Simulation summary

## cubic NbTi2 (Fd-3m)
DFT (LDA) results
remark: doubtful
cell volume per atom: 16.3 Å³ per atom

## orthorhombic Li3RhO4 (Cmmm), -1% biaxial strain in the (010) plane
PET-OMat-S (machine-learned potential) results
cell volume per atom: 8.9 Å³ per atom

## tetragonal BaSr3Ni4Si4 (I4mm), +2.25% biaxial strain in the (100) plane
hybrid DFT (HSE06) results
cell volume per atom: 25.3 Å³ per atom

## Sc4Zr2Al2ON (I4/mmm)
DFT (PBEsol) results
cell volume per atom: 16.6 Å³ per atom

## tetragonal MgScZr2C (P4/mmm)
DFT (PBEsol) results
cell volume per atom: 18.9 Å³ per atom

## trigonal Cd3ZnS3Se (P3m1)
DFT (LDA) results
cell volume per atom: 23.6 Å³ per atom

## cubic BaO (F-43m)
DFT (PBEsol) results
cell volume per atom: 25.2 Å³ per atom

## monoclinic Au2CdSnS3Te (Cm)
BEEF-vdW results
cell volume per atom: 28.4 Å³ per atom

## tetragonal ScCuOTe (P4/nmm)
DFT (LDA) results
cell volume per atom: 15.7 Å³ per atom

## InGa4P2As3 (R3m), -1.2% biaxial strain in the (0001) plane
DFT (PBEsol) results
cell volume per atom: 22.3 Å³ per atom

## CsNbI6 (R-3m)
hybrid DFT (HSE06) results
cell volume per atom: 51.4 Å³ per atom

## triclinic Sc4Co (P-1)
PET-OMat-S (machine-learned potential) results
cell volume per atom: 21.0 Å³ per atom

## orthorhombic SiSnO4 (Cmmm)
DFT (r2SCAN) results
cell volume per atom: 9.8 Å³ per atom

## rhombohedral Sr3As2O8 (R-3m)
rev-vdW-DF2 results
cell volume per atom: 14.1 Å³ per atom

## antifluorite Na2Te
DFT (r2SCAN) results
cell volume per atom: 32.1 Å³ per atom
experimental value: volume = 32.60 Å³/atom (diffraction)

## cubic AlIn3N4 (P-43m)
PET-OMAD-S (machine-learned potential) results
cell volume per atom: 14.1 Å³ per atom